FeNiSi₂O₆ [C2/c] by DFT (r2SCAN) → largest single-site spin moment (m_max) 3.640 Bohr magnetons
LaGdO₃ [P3m1], +2% equibiaxial strain in (0001) by DFT-PBE → largest single-site spin moment (m_max) 6.775 Bohr magnetons, strain energy 8.579 meV atom⁻¹, average in-plane stress (tensile positive) 4.444 GPa
tetragonal EuTiO₃ by DFT (LDA) → largest single-site spin moment (m_max) 6.454 Bohr magnetons
EuSrO₂ [P4/mmm] by hybrid DFT (HSE06) → largest single-site spin moment (m_max) 6.778 Bohr magnetons
MnNbVO₆ [R3] by PBE+U → largest single-site spin moment (m_max) 4.650 Bohr magnetons
MnSe [P6₃/mmc], under uniaxial strain of +0.5% in the [0001] direction by DFT (r2SCAN) → largest single-site spin moment (m_max) 4.221 Bohr magnetons, strain energy 0.068 meV atom⁻¹, uniaxial stress (+ tensile, − compressive) 0.571 GPa
Na₃PtMnO₄ [Cmcm] by PBE+U → largest single-site spin moment (m_max) 3.770 Bohr magnetons
Mn₅Tl₃O₁₄ [P31m] by DFT (r2SCAN) → largest single-site spin moment (m_max) 2.640 Bohr magnetons
HfNbTi₂O₈ [Pmmm], +2% equibiaxial strain in (100) by DFT-PBE → largest single-site spin moment (m_max) 0.179 Bohr magnetons, strain energy 8.927 meV atom⁻¹, average in-plane stress (tensile positive) 6.293 GPa
CuFeV₄O₁₂ [P1̄], under uniaxial strain of -1% in the [100] direction by DFT (LDA) → largest single-site spin moment (m_max) 3.366 Bohr magnetons, strain energy 0.060 meV atom⁻¹, uniaxial stress (+ tensile, − compressive) 0.041 GPa
CrCo₁₀Cu₄Sn₅ [R3̄m] by DFT-PBE → largest single-site spin moment (m_max) 2.280 Bohr magnetons
CdMnTi₂O₆ [R3], +1.5% equibiaxial strain in (0001) by LDA+U → largest single-site spin moment (m_max) 4.574 Bohr magnetons
CdMg₂CoO₄ [Pm] by DFT (r2SCAN) → largest single-site spin moment (m_max) 2.624 Bohr magnetons
Li₇VSn [Cmmm] by DFT-PBE → largest single-site spin moment (m_max) 0.000 Bohr magnetons
KMnSb [P4/nmm] by r²SCAN+rVV10 → largest single-site spin moment (m_max) 4.204 Bohr magnetons [observed: ordered moment = 4 μB (for Mn, give or take 0.1, at 11 K, by neutron diffraction, on a powder)]
ScBi₂FeO₆ [R3], +3% equibiaxial strain in (0001) by DFT-PBE → largest single-site spin moment (m_max) 3.918 Bohr magnetons, orientationally averaged effective hole mass (harmonic average) 3.426 m0, strain energy 19.59 meV atom⁻¹, average in-plane stress (tensile positive) 7.345 GPa
LiCaCrF6 [P-31c], +4.5% shear strain between [1-100] and [0001] by PBEsol+U → largest single-site spin moment (m_max) 2.769 Bohr magnetons
EuCo₂Si₂ [I4/mmm], biaxially strained by -3% in the (001) plane, cell otherwise fixed by DFT-PBE → largest single-site spin moment (m_max) 6.386 Bohr magnetons, strain energy 28.35 meV atom⁻¹, average in-plane stress (tensile positive) -10.41 GPa
HfFe₄As₂ [P4₂/mnm] by DFT-PBE → largest single-site spin moment (m_max) 1.750 Bohr magnetons
Sr₂Cr₃O₈ [C2/m] by DFT (r2SCAN) → largest single-site spin moment (m_max) 2.260 Bohr magnetons
VSnSe₄, 2D sheet, uniaxial strain ε_xx = +2%, x ∥ shortest lattice vector by DFT (LDA) (remark: doubtful) → largest single-site spin moment (m_max) 0.001 Bohr magnetons
alpha-quartz-type FePO₄ [P3₁21], -0.5% equibiaxial strain in (112̄0) by DFT-PBEsol (remark: not the ground state) → largest single-site spin moment (m_max) 3.960 Bohr magnetons, strain energy 0.272 meV atom⁻¹, average in-plane stress (tensile positive) -0.248 GPa [observed: FePO4 (Pnma): ordered moment = 4.15 μB (for Fe, at 2 K, by neutron diffraction, on a powder)]
Cr2Nb4Ge5 [Ibam] by DFT-PBE → largest single-site spin moment (m_max) 1.460 Bohr magnetons
AuCrS₂ [R3̄m] by PBEsol+U → largest single-site spin moment (m_max) 2.920 Bohr magnetons
VCuI₂F [C2/m] by HSE03 (remark: doubtful: differences from other cells or methods may come from unequal k-meshes, smearings or other settings) → largest single-site spin moment (m_max) 2.115 Bohr magnetons
CdMnSe₂ [R3m] by DFT-PBE (remark: not the ground state) → largest single-site spin moment (m_max) 4.335 Bohr magnetons
MgAg5VO6 [P-31c] by PBE+U → largest single-site spin moment (m_max) 0.000 Bohr magnetons
Co₃O₄ [Fd3̄m], -0.75% equibiaxial strain in (111) by DFT-PBEsol (remark: not the ground state) → largest single-site spin moment (m_max) 2.270 Bohr magnetons, strain energy 1.248 meV atom⁻¹, average in-plane stress (tensile positive) -2.712 GPa [observed: Co3O4 (spinel, Fd-3m): ordered moment = 3.26 μB (for Co, 4.2 K, Co2+ on tetrahedral A sites)]
Mn₂TiO₄ [Fd3̄m], 10 GPa by DFT-PBEsol → largest single-site spin moment (m_max) 3.893 Bohr magnetons [observed: Mn2TiO4 (α, P4122) at ambient pressure: ordered moment = 4.9 μB (for Mn, Mn I site, neutron diffraction)]
Ca₅Mn₄O₉ [Cm] by DFT (r2SCAN) → largest single-site spin moment (m_max) 4.530 Bohr magnetons
Zr₄MnAs [P4/mcc] by DFT-PBE → largest single-site spin moment (m_max) 1.320 Bohr magnetons
MnSbO3 [P4mm] by rev-vdW-DF2 → largest single-site spin moment (m_max) 3.270 Bohr magnetons